formula & space group & system & theory & remark & EA [eV] & lab value \\
\hline
GeSiCSn & P3m1 & (11-20) facet, 7.5 Å film & PBE & - & 4.4 & - \\
ordered InSe0.75S0.25 & Cm & two-dimensional structure, 1 layer & PBE+D3(BJ) & doubtful & 4.4 & - \\
NaAsF6 & - & film with its surfaces parallel to the (001) planes, about 8 Å thick (on the ordered crystal's own axes), with Cl for the outermost F & HSE06 & - & 3.9 & - \\
ordered HgSe0.5Te0.5 & Pmc21 & (110) facet, 11.6 Å film & r²SCAN+rVV10 & - & 4.7 & - \\
diamond-cubic Ge & Fd-3m & (110) surface, 6.1 Å film, hydrogen-capped & PBE & - & 3.5 & - \\
Pt3Mg2O8 & R-3m & (0001) facet, 14.5 Å film & HSE06@PBE & - & 4.9 & - \\
Bi3Sb & Cm & (010) facet, 9.1 Å film & PBEsol & - & 4.2 & - \\
PbSbS2Br & C2/m & (100) surface, 6.8 Å film & WC & - & 4.6 & - \\
orthorhombic SnSe & Pnma & two-dimensional structure, 2 layers & rVV10 & - & 3.7 & SnSe (orthorhombic (GeS-type, Pnma)): electron affinity = 4.03 eV ((100) face, photoemission plus optical absorption) \\
cotunnite-type ThS2 & - & (001) facet, 12.8 Å film & PBEsol & - & 3.7 & - \\
CuPt-ordered In2PAs & R3m & (11-20) surface, 8.4 Å film & revPBE & - & 3.8 & - \\
rock-salt AgCl & Fm-3m & (001) surface, 10.9 Å film & PBEsol & - & 4.5 & AgCl (Fm-3m): electron affinity = 3 eV \\